First-principles data

Crystal; Space group; System; Functional; Remark; Result; lab value
HfS2; R-3m; -; r2SCAN meta-GGA; -; enthalpy of formation -1.79 eV atom⁻¹; -
BaSi; Cmcm; -; r2SCAN meta-GGA; -; enthalpy of formation -0.53 eV atom⁻¹; formation enthalpy -0.519 eV per atom (give or take 0.03, by Knudsen effusion)
orthorhombic ScNaO2; Cmme; -; r2SCAN+rVV10; -; enthalpy of formation -3.14 eV atom⁻¹; -
rhombohedral CaNa4P2; R-3m; -; r2SCAN+rVV10; -; "mass density 2.07 g/cm^3; decomposition energy (negative if stable) 62 meV atom⁻¹; E_coh 2.60 eV atom⁻¹"; -
orthorhombic ThLaSi2; Cmcm; -; DFT (PBEsol); -; electron-phonon resistivity at 300 K 36.7 μΩ-cm; -
Ag5GaO2; P-3m1; (0001) surface; learned potential, on a structure that it relaxed and DFT didn't; -; adsorption energy of atomic hydrogen with the structure optimized and evaluated by a machine-learning potential 0.15 eV; -
chalcopyrite LiGaTe2; I-42d; carriers: holes; full matrix elements in PBEsol, on HSE06's bands; -; hole mobility μh (full matrix elements) 140 cm²/(V s); -
monoclinic Ti2O7C2; C2/m; -; r2SCAN+D4; -; cell volume per atom 11.6 A^3/atom; -
orthorhombic OsRuGe3; Pbcn; gap: HSE06, wavelength: 589, thickness: 500; r2SCAN+rVV10 with independent particles and HSE06's gap, where absorption reaches 1 per μm; 0.47 eV above the gap; E(α = 1 μm⁻¹) 1.63 eV; -
Bi2WO6; Aea2; -; DD-r2SCANH with spin-orbit coupling; -; theoretical energy gap 3.69 eV; -
rhombohedral barium hexafluorosilicate; R-3m; -; HSE06 hybrid DFT; -; theoretical energy gap 10.30 eV; -
CaAuI; P4/nmm; -; optB86b-vdW; -; cell volume per atom 27.8 A^3/atom; -
elpasolite LuKCs2F6; -; -; r2SCAN meta-GGA; -; theoretical energy gap 6.33 eV; -
hexagonal BeWB; P-6m2; -; r2SCAN meta-GGA; -; "decomposition energy (negative if stable) 59 meV atom⁻¹; total DOS at the Fermi energy 0.25 per eV per atom"; -
monoclinic thallium(III) chloride; C2/m; -; a symmetry test for polarity (on r2SCAN+rVV10's structure); -; intrinsic coercive electric field Ec 0.0 MV/cm; -
tetragonal SnGaCuS4; I-4; -; r2SCAN meta-GGA; -; enthalpy of formation -0.59 eV atom⁻¹; -
fergusonite lanthanum niobate; -; start: r²SCAN; GW (G₀W₀@r2SCAN); -; theoretical energy gap 5.83 eV; band gap 4.35 eV (monoclinic fergusonite, powder, UV-vis diffuse reflectance)
HfSiSe; P4/nmm; -; DFT (PBEsol); -; electron-phonon resistivity at 300 K 17.9 μΩ-cm; -
chalcopyrite-type LiPN2; -; -; r2SCAN+rVV10; -; upper NQR transition frequency ν_+ of ¹⁴N 2.396 MHz; -
triclinic PdAsP; P-1; -; HSE06, on the structure from r2SCAN+rVV10; -; HSE06 electronic dielectric constant 16.95; -
orthorhombic Ti2Ca5As6; Pbam; gap: own, wavelength: 589, thickness: 500; r2SCAN with independent particles and r2SCAN's gap, at long wavelengths; -; "static refractive index in the independent-particle approximation 3.26; zero-frequency birefringence at the independent-particle level 0.229"; -
orthorhombic AlFe4B4; Immm; -; PBEsol, quasi-harmonic to first order; -; "direction-averaged linear CTE at 300 K from PBEsol 6.3 ppm/°C; average linear thermal expansion coefficient from 300 to 1000 K calculated with PBEsol 7.9 ppm/°C; mode-averaged Grüneisen parameter at 300 K calculated with the PBEsol functional 1.23; PBEsol thermal pressure coefficient at 300 K 4.52 MPa/K"; -
trigonal Li2PoCl6; P-31m; -; DFT-LDA; -; "attenuation length at a wavelength of 30.4 nm from time-dependent DFT 178.2 nm; attenuation length at a wavelength of 58.4 nm from time-dependent DFT 13.1 nm; TD-DFT reflectivity R at λ = 30.4 nm 0.22 %; TD-DFT reflectivity R at λ = 58.4 nm 8.4 %; absorption length ratio L_abs(30.4 nm)/L_abs(58.4 nm) 13.6"; -
tetragonal AlMg2Li4Si; P-4m2; -; r2SCAN meta-GGA; -; "minimum plasma energy ħω_p over all directions 3.71 eV; maximum plasma frequency over all directions 4.55 eV; RMS Fermi velocity vF,rms 8.16 10⁵ m/s; ρ0λ 22.6 10⁻¹⁶ Ω m²; (ρλ)_min (best transport axis) 20.9 10⁻¹⁶ Ω m²; ρλ along the worst axis 27.3 10⁻¹⁶ Ω m²"; -